r2SCAN gives tetragonal pentamolybdenum trisilicide an average volume per atom of 14.2 Å³ per atom. In experiments on Mo5Si3 (I4/mcm), the volume is 14.17 Å³/atom (diffraction).
r²SCAN+D4 predicts that rhombohedral ZnSbSe in R3m has a volumetric mass density of 5.64 g cm⁻³, a ΔE vs. competing phases of 375 meV/atom and a density of states at the Fermi energy of 0.20 per eV per atom.